Relaxed structures from a DFT study of interstitial Au in Y3Al5O12 (Ia-3d)

They can include metastable forms and reference structures, such as a clean host or a free molecule. Learned potentials proposed many of the starting structures, and made any amorphous part.

A periodic cell (Al20AuO48Y12, charge +2, net moment 1 μB), relaxed in HSE06:
81
Lattice="6.0052 6.0052 -6.0052 6.0052 6.0052 6.0052 6.0052 -6.0052 -6.0052" pbc="T T T"
O 11.598 0.606 -10.183
Al 10.503 -0.079 -8.995
Al 9.09 2.738 -9
O 13.194 2.409 -8.667
O 9.364 1.101 -8.356
Al 11.996 2.993 -7.521
O 8.421 3.422 -7.295
O 7.781 -0.383 -6.613
O 6.57 -4.271 -6.38
O 11.37 1.793 -6.386
O 12.604 4.208 -6.38
Al 8.996 -1.485 -5.966
Al 6.028 -0.021 -6.027
Al 11.964 -0.022 -6.049
Y 8.976 1.473 -5.975
Al 8.988 4.528 -5.998
Y 14.993 4.524 -6.017
Al 17.899 5.969 -5.896
O 6.659 1.791 -5.646
O 10.2 -0.341 -5.379
O 7.734 5.61 -5.424
O 13.768 6.358 -5.339
O 8.339 -2.637 -4.816
O 9.566 3.365 -4.822
Y 5.99 -3 -4.526
Al 6.01 2.951 -4.462
Y 11.829 3.106 -4.54
O 6.334 -0.593 -4.202
O 12.326 0.684 -4.244
O 11.601 5.379 -4.246
O 8.626 1.22 -3.626
O 15.348 4.752 -3.61
O 9.324 7.21 -3.638
O 7.221 3.601 -3.356
O 4.823 2.371 -3.293
O 13.248 8.389 -3.349
Al 8.969 -2.969 -3.078
Al 10.477 6.012 -3.054
Al 7.51 0.004 -3.016
Y 10.483 0.014 -2.997
Al 8.971 2.986 -3.001
Y 13.468 5.947 -3.006
Y 7.481 5.986 -3.033
Y 4.59 0.012 -2.882
Al 3.108 3.108 -2.864
O 13.217 3.554 -2.706
O 4.728 -2.426 -2.644
O 10.76 2.396 -2.646
O 8.643 -1.196 -2.433
O 2.695 1.348 -2.409
O 9.365 4.791 -2.442
O 11.642 6.59 -1.861
O 6.429 0.599 -1.755
O 5.636 5.36 -1.789
Al 12.017 2.949 -1.53
Y 6.051 3.003 -1.461
Y 11.815 8.871 -1.452
O 9.57 8.721 -1.317
O 8.39 2.634 -1.207
O 3.641 3.415 -1.149
O 4.195 -0.351 -0.608
O 7.78 6.36 -0.643
O 10.133 0.38 -0.517
O 11.433 4.186 -0.397
Al 9.065 7.483 -0.264
Y 9.101 4.509 -0.137
Al 6.011 0.019 0.012
Y 2.952 1.51 -0.003
Al 8.934 1.515 0.04
O 5.41 1.778 0.368
O 6.611 4.232 0.393
O 10.307 6.465 0.36
O 11.259 10.135 0.514
O 8.415 8.415 1.143
O 9.556 2.673 1.236
Al 6.012 2.99 1.503
O 8.825 5.337 1.939
Al 8.001 6.962 2.043
O 4.761 3.57 2.577
Au 7.472 4.973 3.353
O 5.923 5.154 4.467

A periodic cell (Al20AuO48Y12, charge +2, net moment 1 μB), relaxed in DD-RSH-CAM with forces of up to 0.24 eV/Å left:
81
Lattice="6.0052 6.0052 -6.0052 6.0052 6.0052 6.0052 6.0052 -6.0052 -6.0052" pbc="T T T"
O 11.602 0.583 -10.182
Al 10.503 -0.081 -8.993
Al 9.094 2.73 -9.001
O 13.194 2.421 -8.668
O 9.361 1.098 -8.371
Al 11.998 2.989 -7.519
O 8.437 3.45 -7.318
O 7.783 -0.378 -6.592
O 6.556 -4.268 -6.381
O 11.384 1.793 -6.384
O 12.59 4.206 -6.381
Al 8.996 -1.482 -5.959
Al 11.963 -0.022 -6.047
Y 8.969 1.483 -5.976
Al 8.99 4.531 -6.005
Y 14.996 4.517 -6.012
Al 17.893 5.963 -5.897
O 6.647 1.796 -5.648
O 10.193 -0.33 -5.388
O 7.737 5.612 -5.443
O 13.771 6.352 -5.35
O 8.352 -2.639 -4.814
O 9.554 3.369 -4.83
Y 5.991 -3.001 -4.527
Al 6.011 2.955 -4.462
Y 11.819 3.111 -4.545
O 6.332 -0.574 -4.2
O 12.342 0.671 -4.233
O 11.6 5.387 -4.248
O 8.628 1.22 -3.611
O 15.349 4.747 -3.588
O 9.322 7.202 -3.626
O 7.221 3.588 -3.353
O 4.831 2.39 -3.287
O 13.248 8.412 -3.349
Al 8.97 -2.97 -3.077
Al 10.479 6.008 -3.055
Al 7.511 0.004 -3.015
Y 10.488 0.015 -2.996
Al 8.969 2.988 -2.997
Y 13.466 5.946 -3.011
Y 7.478 5.978 -3.036
Y 4.592 0.016 -2.874
Al 3.113 3.112 -2.844
O 13.211 3.547 -2.705
O 4.735 -2.449 -2.648
O 10.758 2.409 -2.65
O 8.647 -1.192 -2.451
O 9.366 4.792 -2.45
O 2.706 1.365 -2.427
O 11.648 6.583 -1.872
O 6.43 0.585 -1.756
O 5.634 5.374 -1.787
Al 12.013 2.95 -1.531
Y 6.059 3.004 -1.453
Y 11.803 8.871 -1.452
O 9.558 8.716 -1.318
O 8.4 2.634 -1.201
O 3.627 3.419 -1.138
O 4.193 -0.345 -0.602
O 7.785 6.349 -0.637
O 10.127 0.375 -0.495
O 11.446 4.184 -0.395
Al 9.06 7.477 -0.273
Y 9.108 4.503 -0.124
Al 6.014 0.019 0.011
Y 2.951 1.51 -0.004
Al 8.934 1.515 0.043
Al 12.032 5.985 -0.025
O 10.306 6.458 0.32
O 5.429 1.776 0.367
O 6.586 4.233 0.395
O 11.265 10.13 0.513
O 8.42 8.395 1.129
O 9.546 2.665 1.242
Al 6.01 2.987 1.501
O 8.82 5.357 1.951
Al 8.007 6.969 2.041
O 4.762 3.548 2.578
Au 7.462 4.988 3.354
O 5.913 5.15 4.47

A periodic cell (Al20AuO48Y12, charge +4, atomic moments summing to 0.9 μB), relaxed in r2SCAN with forces of up to 0.12 eV/Å left:
81
Lattice="6.0052 6.0052 -6.0052 6.0052 6.0052 6.0052 6.0052 -6.0052 -6.0052" pbc="T T T"
O 11.323 0.753 -10.437
Al 10.393 0.099 -9.028
Al 8.927 3.124 -8.848
O 13.201 2.325 -8.677
O 9.311 1.305 -8.398
Al 12.014 2.89 -7.503
O 8.352 3.414 -7.143
O 7.766 -0.34 -6.597
O 6.635 -4.213 -6.371
O 12.556 4.105 -6.369
O 11.348 1.768 -6.35
Al 6.119 5.885 -6.102
Al 8.966 -1.453 -5.99
Al 12.022 0.087 -5.989
Y 8.99 1.518 -5.991
Y 14.991 4.469 -5.993
Al 8.967 4.521 -5.939
Al 11.818 5.652 -5.861
O 6.624 1.786 -5.612
O 10.241 -0.386 -5.439
O 7.763 5.66 -5.313
O 13.625 6.161 -5.337
O 8.421 -2.611 -4.781
O 14.386 2.642 -4.782
O 9.596 3.391 -4.761
Y 6.182 -2.778 -4.49
Y 11.997 2.925 -4.456
Al 6.046 2.97 -4.46
O 6.357 -0.544 -4.207
O 12.376 0.631 -4.211
O 11.531 5.313 -4.135
O 8.668 1.224 -3.583
O 15.364 4.814 -3.585
O 9.401 7.224 -3.629
O 4.755 2.42 -3.368
O 13.251 8.482 -3.401
O 7.216 3.555 -3.225
Y 10.515 -0.058 -3.08
Al 7.551 -0.014 -3.048
Y 4.487 0.09 -3.009
Al 9.055 3.002 -3.028
Al 14.941 3.027 -3.029
Y 7.549 6.022 -2.99
Y 13.459 5.995 -2.962
Al 9.035 8.994 -2.993
Al 10.47 6.002 -2.93
O 10.781 2.396 -2.588
O 13.204 3.633 -2.638
O 4.797 -2.319 -2.535
O 8.599 -1.262 -2.424
O 2.622 1.277 -2.361
O 9.322 4.784 -2.325
O 5.616 5.586 -1.89
O 11.622 6.649 -1.773
O 6.512 0.621 -1.746
Y 5.657 3.409 -1.582
Al 12.012 3.031 -1.493
Y 11.984 8.99 -1.484
O 3.516 3.418 -1.21
O 9.617 8.655 -1.216
O 8.602 2.494 -0.955
O 10.321 0.098 -0.814
O 4.168 -0.332 -0.565
O 7.786 6.446 -0.619
Al 7.336 1.433 -0.421
O 11.415 4.259 -0.374
Y 2.912 1.535 -0.016
Y 9.002 4.627 0.018
Al 11.998 6.054 -0.008
Al 9.013 7.546 0.008
O 5.717 1.904 0.248
Au 9.951 1.59 0.33
O 6.641 4.316 0.305
O 11.477 10.215 0.427
O 10.218 6.415 0.623
Al 6.056 3.149 1.51
O 9.749 3.068 1.505
O 8.646 4.886 2.467
O 4.787 3.617 2.61
Al 7.508 6.083 3.015
O 6.44 5.351 4.189

A periodic cell (Al20AuO48Y12, charge +2, atomic moments summing to 0.9 μB), relaxed in r2SCAN:
81
Lattice="6.0052 6.0052 -6.0052 6.0052 6.0052 6.0052 6.0052 -6.0052 -6.0052" pbc="T T T"
O 11.636 0.619 -10.222
Al 10.526 0.073 -8.969
Al 9.027 2.997 -8.995
Al 8.976 -2.89 -8.896
O 13.245 2.392 -8.611
O 9.368 1.247 -8.343
Al 12.001 2.995 -7.503
O 8.386 3.413 -7.251
O 7.753 -0.338 -6.619
O 6.602 -4.22 -6.364
O 11.386 1.764 -6.354
O 12.581 4.249 -6.432
Al 9.016 4.535 -6.056
Al 8.927 -1.494 -5.994
Al 11.747 -0.077 -5.992
Y 8.948 1.544 -6.007
Y 15.026 4.528 -6.004
Al 6.11 -0.104 -5.874
O 6.553 1.79 -5.704
O 10.108 -0.36 -5.353
O 7.79 5.644 -5.449
O 13.814 6.375 -5.435
O 9.591 3.375 -4.856
O 8.36 -2.629 -4.791
Y 6.004 -3.045 -4.466
Al 5.951 2.996 -4.532
O 14.171 3.082 -4.537
Y 11.874 3.191 -4.45
O 12.409 0.584 -4.277
O 11.721 5.444 -4.32
O 6.421 -0.64 -4.158
O 8.618 1.228 -3.613
O 9.372 7.239 -3.648
O 15.399 4.873 -3.519
O 4.732 2.436 -3.381
O 7.193 3.578 -3.405
O 13.221 8.412 -3.383
Al 10.488 5.951 -3.26
Al 8.987 -2.956 -3.051
Y 7.511 5.915 -3.148
Y 4.513 0.049 -3.006
Al 7.52 0.011 -2.965
Y 10.478 0.03 -2.971
Al 8.985 2.978 -3.023
Y 13.532 6.025 -3.015
O 4.779 -2.406 -2.628
O 10.789 2.35 -2.635
O 9.473 4.702 -2.64
O 13.144 3.749 -2.485
O 8.658 -1.197 -2.38
O 2.602 1.278 -2.421
O 6.375 0.668 -1.81
O 5.676 5.46 -1.763
O 11.417 6.598 -1.848
Y 6.007 3.02 -1.524
Al 11.957 2.998 -1.461
Y 12.116 9.187 -1.539
O 9.707 8.703 -1.262
O 8.411 2.67 -1.202
O 3.614 3.419 -1.177
O 8.347 6.187 -1.078
Al 9.962 7.026 -0.948
O 4.214 -0.322 -0.633
O 10.23 0.386 -0.624
O 11.378 4.193 -0.299
Al 6.04 0.039 -0.073
Al 11.993 0.036 0
Y 2.986 1.526 -0.029
Al 9.012 1.498 -0.013
Y 9.017 4.418 0.122
O 5.414 1.817 0.344
Au 7.967 7.534 0.343
O 6.587 4.288 0.363
O 11.404 10.261 0.363
O 10.353 6.316 0.603
O 9.608 2.575 1.252
Al 6 3.018 1.485
O 8.649 4.808 2.399
O 4.794 3.646 2.612
Al 7.526 6.026 3.012
O 6.371 5.447 4.195
